First-principles data

C2N2S3 in Pnma (on the lattice of C2N2Se3) was studied in rVV10, where its calculated band gap E$_{g}$ equals 2.3 eV.
trigonal PbHg$_{5}$S$_{4}$Se$_{2}$ in P3m1 (at the lattice parameters of PbCd$_{5}$S$_{4}$Se$_{2}$) was studied in PBE0 (remark: doubtful), where its calculated band gap E$_{g}$ equals 1.1 eV.
Within M06-2X, orthorhombic SrAu$_{2}$GeS$_{2}$Se$_{2}$ in P2$_{1}$2$_{1}$2 is found to have a calculated band gap E$_{g}$ of 4.2 eV.
Within r2SCAN, cubic KLi$_{3}$Ta$_{4}$O$_{12}$ in Im-3 is found to have a calculated band gap E$_{g}$ of 3.5 eV.
Measurements on SmSF (P4/nmm) at ambient pressure find a band gap of 2.53 eV (optical absorption edge). tetragonal SmSF in P4/nmm (P = 8 GPa) was studied in HSE06 (remark: doubtful), where its calculated band gap E$_{g}$ equals 1.1 eV.
PtPd2Cu in P4/mmm was studied in HSE06, where its calculated band gap E$_{g}$ equals 0.0 eV.
tetragonal Ti$_{4}$CoCu$_{8}$Al$_{3}$ in P4/mmm (P = 8 GPa) was studied in PBEsol+SOC, where its calculated band gap E$_{g}$ equals 0.0 eV.
Within TASK, orthorhombic CdHgZn$_{2}$Te$_{4}$ in Amm2 (Cm configuration, 46% heteroatomic pairs) is found to have a calculated band gap E$_{g}$ of 1.4 eV.
Within HSE12s, inverse Heusler Fe$_{2}$CoSi (+1% isotropic strain within the (001) plane) is found to have a calculated band gap E$_{g}$ of 0.0 eV.
Within HSE06, monoclinic In$_{4}$AlAs$_{5}$ in Cm (-0.75% isotropic strain within the (100) plane) is found to have a calculated band gap E$_{g}$ of 0.9 eV.
Experimentally, Bi2O3 (α, monoclinic, P21/c) has a band gap of 2.85 eV. HP-Bi2O3 in P31c was studied in HSEsol, where its calculated band gap E$_{g}$ equals 2.5 eV.
Within HSE06, hexagonal Mg$_{2}$LaSmCu$_{4}$ in P-6m2 is found to have a calculated band gap E$_{g}$ of 0.0 eV.
Within HSE06, rhombohedral WMoO$_{6}$ in R3m (-1% isotropic strain within the (0001) plane) is found to have a calculated band gap E$_{g}$ of 3.3 eV.
Within PBEsol, cubic Cs$_{2}$KCoC$_{6}$N$_{6}$ in Fm-3m is found to have a calculated band gap E$_{g}$ of 4.6 eV.
Experiment gives unstrained ZnSnP2 (chalcopyrite, I-42d) a band gap of 1.45 eV. chalcopyrite-type zinc tin diphosphide (-2% isotropic strain within the (001) plane) was studied in B3LYP, where its calculated band gap E$_{g}$ equals 2.0 eV.
trigonal VSiC$_{2}$ in P3m1 (uniaxial [11-20] strain of +0.5%) was studied in OFR2, where its calculated band gap E$_{g}$ equals 0.0 eV.
cubic LiCu$_{3}$ZrTe$_{4}$ in P-43m (+2.4% [001]/[110] shear strain) was studied in PBEsol, where its calculated band gap E$_{g}$ equals 1.3 eV.
Mg3CdZn3O7 in R3m was studied in HSE06, where its calculated band gap E$_{g}$ equals 2.1 eV.
CsPdO6Br in P312 was studied in LDA, where its calculated band gap E$_{g}$ equals 1.6 eV.
Within PBEsol+DMFT, rock-salt titanium(IV) carbide is found to have a calculated band gap E$_{g}$ of 0.0 eV.
Within B1WC, tetragonal LiZn$_{2}$GaS$_{4}$ in I-42m (-1.6% isotropic strain within the (100) plane) is found to have a calculated band gap E$_{g}$ of 3.6 eV.
monoclinic W$_{4}$Ru$_{5}$Ag in C2/m (at the lattice parameters of Nb$_{4}$Ru$_{5}$Ag) was studied in HSE06, where its calculated band gap E$_{g}$ equals 0.0 eV.
Within HSE06, monoclinic Pb$_{2}$SnZnS$_{4}$ in Pm (P = 8 GPa) is found to have a calculated band gap E$_{g}$ of 0.9 eV.
Within HSE06, trigonal Zn$_{3}$STe$_{2}$ in P3m1 is found to have a calculated band gap E$_{g}$ of 1.2 eV.
Measurements on Cu2MnGeS4 (Pmn21) find a band gap of 1.9 eV. tetragonal Cu$_{2}$MnGeS$_{4}$ in I-42m was studied in PBEsol+DMFT, where its calculated band gap E$_{g}$ equals 1.3 eV.
Within PBEsol, monoclinic In$_{3}$NAsSb in Cm is found to have a calculated band gap E$_{g}$ of 0.0 eV.
Within r²SCAN-L, WMn2Ge in P4/mmm (+2.25% biaxial strain in the (001) plane, other dimensions held) is found to have a calculated band gap E$_{g}$ of 0.0 eV.
tetragonal Nb$_{2}$Pb in I4/mmm was studied in HSE06, where its calculated band gap E$_{g}$ equals 0.0 eV.
trigonal Pd$_{7}$Au$_{2}$ in P-31m was studied in PBEsol, where its calculated band gap E$_{g}$ equals 0.0 eV.
Measurements on Ba2BiTaO6 (R-3) find a band gap of 3.2 eV (film, 40 nm, optical absorption). Within HSE06, rhombohedral Ba$_{2}$BiTaO$_{6}$ in R-3 (+1.2% [1-100]/[0001] shear strain) is found to have a calculated band gap E$_{g}$ of 3.6 eV.
Within r2SCAN, Ag2Ir4MoTi in P-4m2, tetragonal is found to have a calculated band gap E$_{g}$ of 0.0 eV.
tetragonal SiGe$_{7}$ in P-4m2 (P = 1.5 GPa) was studied in B3PW91, where its calculated band gap E$_{g}$ equals 1.3 eV.